Calculated properties

* Ni2SiP [Pbca, orthorhombic], pH: 7: a Pourbaix diagram (r2SCAN, with tabulated energies of ions and oxides) driving force to decompose in water at pH 7 and 0.6 V 3.18 eV per atom, share of its atoms other than O and H that dissolve or leave as gas at pH 7 and 0.6 V 38 %, volume of the solids with oxygen that it turns into at pH 7 and 0.6 V, over its own 2.9